First-principles data

| Compound | Space group | System | Theory | Atomic volume [Å³/atom] | experiment |
|---|---|---|---|---|---|
| RuWO5 | #51 | - | PBE | 11.7 | - |
| CuBiOTe | #129 | +1.5% uniaxial strain along [001] | PBE | 20.2 | - |
| Co3NiSi8 | I4/mmm | - | PBE | 12.9 | - |
| 1T-tin diselenide | - | +1.5% uniaxial strain along [11-20] | revPBE+D3(BJ) | 24.9 | unstrained SnSe2 (P-3m1): volume = 25.73 Å³/atom (diffraction) |
| Ti3Ag | #221 | - | revPBE | 17.5 | Ti3Ag (P4/mmm): volume = 17.31 Å³/atom (diffraction) |
| WIr3O8 | #148 | -1.2% biaxial strain in the (0001) plane | PBEsol | 9.7 | - |
| W2SSe3 | #156 | +0.5% uniaxial strain along [1-100] | PBE+D3(BJ) | 19.2 | - |
| beta-gallium nitride | - | +0.8% biaxial strain in the (001) plane | Stillinger-Weber (force field) | 11.6 | unstrained GaN (P63mc): volume = 11.52 Å³/atom (diffraction) |